Rb3FeO3 in C2/m | HSE06 | calculated direct band gap: 3.53 eV
FeAl₆Si₂ in P6̄2m | r2SCAN | volume per atom: 15.2 Å^3/atom
Rb₂SnTe₅ in I4/mcm | DD-r2SCANH with spin-orbit coupling | calculated band gap: 1.03 eV
IrGe in Pnma | r2SCAN | volume per atom: 15.7 Å^3/atom [experimental value: volume = 15.37 Å³/atom (diffraction)]
CsSnSbTe₃ in P2₁/m | QSGW | calculated band gap: 1.48 eV
CoGaGe in Pnma | r2SCAN | net magnetic moment μ: 0.00 μ_B/atom
LaPd₂Sb₂ in P4/nmm | r2SCAN | crystallographic density Dx: 8.60 g/cm^3 | energy above the convex hull of competing phases: -16 meV per atom | cohesive energy: 4.40 eV/atom | DOS(EF): 0.35 per eV per atom
Rh₂Ge₃ in R3̄c | r2SCAN | crystallographic density Dx: 7.94 g/cm^3 | energy above the convex hull of competing phases: 162 meV per atom | cohesive energy: 4.79 eV/atom | DOS(EF): 0.63 per eV per atom